Simulation summary

Crystal; Space group; Case; Functional; Remark; Result; experimental value
ordered Sr0.25Ca0.75S; P4/mmm, no. 123; -; r2SCAN+D3(BJ); without LO-TO splitting; maximum zone-center phonon frequency (no LO-TO splitting) 296 cm^-1; -
ordered Cd0.75Mg0.25Se; R3m, no. 160; -; HSE06; -; calculated minimum direct band gap 1.809 eV; -
CaMg2Cu2; I4/mmm, no. 139; -; MS1; -; calculated bandgap 0.00 eV; -
Li6Au2IBr3; C2; -; HSE06; -; "calculated minimum direct band gap 2.648 eV; direction-averaged hole mass m_h (harmonic mean) 0.617 m₀"; -
BaAg2Si2; I4/mmm, no. 139; +2% biaxial strain in (110), no Poisson relaxation; PBEsol; -; lowest ω_opt(Γ) (< 0 if imaginary) 65.37 cm^-1; -
Hf2VS3Se3; P3m1, no. 156; -; rVV10; -; magnetization M 0.12 μB/atom; -
C2INO; P-1; at 4 GPa; HSE06+D3; without LO-TO splitting; maximum zone-center phonon frequency (no LO-TO splitting) 2373 cm^-1; -
Ca2LaNbO6; R-3; -; mBEEF; -; ΔE_f -3.31 eV atom⁻¹; -
Mo3Cu; Pm-3n; -; AM05; -; ΔE_f 0.14 eV atom⁻¹; -
CoCu4Sn; F-43m; -; AM05+SOC; "not the ground state; doubtful"; magnetization M 0.24 μB/atom; -
baddeleyite-type TaNO; -; +1.6% (010) biaxial strain; r2SCAN+D3(BJ)-ATM+SOC; -; average volume per atom 10.8 Å^3/atom; unstrained TaNO (P21/c): volume 10.66 Å³/atom (diffraction)
LiVCoAl; F-43m, no. 216; +1.2% (001) biaxial strain; PBEsol; -; average volume per atom 11.8 Å^3/atom; -